Within r2SCAN+rVV10, tetragonal CaRhBi₂ (P4/nmm) (remark: the magnetic order is undecided) is found to have a total magnetic moment per atom of 0.1 μ_B/atom.

cubic Sc₆Pd₇Ga₁₆ (Fm3̄m) was studied in r2SCAN, where its average vacancy-set energy equals 0.40 eV.

Interstitial B in HfTi5C4 (C2/m) was studied in r2SCAN, where its B binding energy (one added atom) equals 1.31 eV, its relaxation volume Ω_rel of an interstitial boron atom equals 4.3 Å^3 and its change in total cell magnetisation on addition of one boron atom equals 0.00 μB.

Within r2SCAN+U, ZrVO4 (P2/c) is found to have a ρ of 5.48 g/cm3 and an E_hull (compound itself excluded from the hull) of 5 meV/atom.

Within r2SCAN, CuBe2GaTe4 (I-42m) is found to have a modulus of elasticity in shear of 34 GPa and an elastic modulus of 86 GPa.

Within r2SCAN, the trigonal YHf₂N₃ (101̄3) surface (P3̄m1) is found to have a specific surface energy of 1.8 J/m^2.

In experiments on Nb2O2F3 (C2/c), the volume is 12.79 Å³/atom (296 K, diffraction). monoclinic Nb₂O₂F₃ (C2/c) was studied in r2SCAN, where its atomic volume equals 13 Å³ per atom.

La2SnAs (R-3m) was studied in r2SCAN, where its atomic volume equals 32 Å³ per atom.

Within r2SCAN, the cubic MgSc₂O₄ (1 0 0) surface (Fd3̄m) is found to have a specific surface energy of 1.3 J/m^2.

The (111) surface of Li2Sn2Se3 (C2/m) was studied in r2SCAN+rVV10 (remark: perhaps lowered by a distortion), where its specific surface energy equals 0.3 J/m^2.

tetragonal Ti₃B₂ (P4/mbm) was studied in PBEsol, where its enthalpy of formation equals -0.6 eV per atom.

Within r2SCAN, hexagonal Th₂Ru₁₂P₇ (P6̄) is found to have a ρ of 10.31 g/cm3, an E_hull (compound itself excluded from the hull) of -39 meV/atom, an E_coh per atom of 6.13 eV per atom and a N(EF) of 0.15 per eV per atom.

Within r2SCAN+rVV10, KLaP2S6 (P21/c) is found to have an enthalpy of formation of -1.2 eV per atom.

Within r2SCAN, triclinic La₇CrNb₂₄O₇₂ (P1) (remark: the magnetic order is undecided) is found to have a total magnetic moment per atom of 0.0 μ_B/atom.

Within r2SCAN+rVV10, orthorhombic InAl₂N₃ (Cmc2₁) is found to have a total magnetic moment per atom of 0.0 μ_B/atom.

Within r2SCAN, the tetragonal Cr₂MnFeAl₂ (1 0 3) surface (P4mm) is found to have a specific surface energy of 1.9 J/m^2.

monoclinic Hg₃Te₂Se (Cc) was studied in r2SCAN+rVV10, where its atomic volume equals 33 Å³ per atom.

tetragonal Al₂SiTe (I4̄2d) was studied in HSEsol, where its computed direct gap Eg^dir equals 1.49 eV, its computed band-gap energy (incl. SOC) equals 1.36 eV, its ρ equals 3.36 g/cm3 and its E_hull (compound itself excluded from the hull) equals 41 meV/atom.

the tetragonal CaCo₂Ge₂ (1 0 5) surface (I4/mmm) was studied in r2SCAN, where its WF equals 3.6 eV.

Within r2SCANh, LaBi7Si8O28 (C2) is found to have a computed E_gap of 3.7 eV.

Within r2SCAN, the orthorhombic NbGaGe (1 1 3) surface (Fdd2) is found to have a specific surface energy of 1.7 J/m^2.

orthorhombic Mn₅Al₆ (Immm) was studied in r2SCAN, where its ρ equals 4.65 g/cm3, its E_hull (compound itself excluded from the hull) equals 54 meV/atom, its E_coh per atom equals 3.68 eV per atom and its N(EF) equals 0.35 per eV per atom.

orthorhombic Ti₃PdO (Cmcm) was studied in r2SCAN, where its atomic volume equals 14 Å³ per atom.

the cubic Rh₃Si₇ (2 1 1) surface (Im3̄m) was studied in r2SCAN, where its specific surface energy equals 1.1 J/m^2.

Within RPBE, the (112) surface of LaAuAl3 (I4mm) (slab: large) is found to have an Ead of O using RPBE of -1.821 eV.

Within r2SCAN+U with independent particles and r2SCAN+U's gap, triclinic Ba₈Cr₇SbF₄₀ (P1) (gap: own, wavelength: 589, thickness: 500) is found to have a polarization anisotropy of the absorption onset of 1.62 eV, an α(589 nm) of 0.00 per μm, a photovoltaic efficiency limit for an absorber thickness of 500 nm of 0.3 %, an IPA optical dielectric constant of 2.67 and an Abbe value of 43.6.

orthorhombic Pb₁₅TiO₁₇ (Pmm2) was studied in r2SCAN+rVV10, where its atomic volume equals 19 Å³ per atom.

monoclinic Ag₂Ga₂Te₃Se (C2) was studied in r2SCAN+rVV10, where its atomic volume equals 29 Å³ per atom.

Ti3VC4 (R-3m) was studied in r2SCAN, where its Wulff-shape surface energy Σγ_hkl A_hkl/ΣA_hkl equals 1.59 J/m^2, its dominant facet family's share of the equilibrium crystal shape (ECS) area equals 100 %, its flatness of the Wulff polyhedron equals 1, its elongation of the equilibrium crystal habit equals 1, its degree of sphericity of the equilibrium crystal habit equals 0.81 and its formation energy of a 5-nanometer particle equals -0.730 eV per atom.

Within r2SCAN+rVV10, rhombohedral Cu₃Mn₃Te₈ (R3̄m) is found to have an atomic volume of 25 Å³ per atom.

Within evGW0, tetragonal Rb₂TeCl₄ (I4/mmm) is found to have a computed E_gap of 4.9 eV.

Within r2SCAN, cubic Li₂AuGe (F4̄3m) is found to have a total magnetic moment per atom of 0.0 μ_B/atom.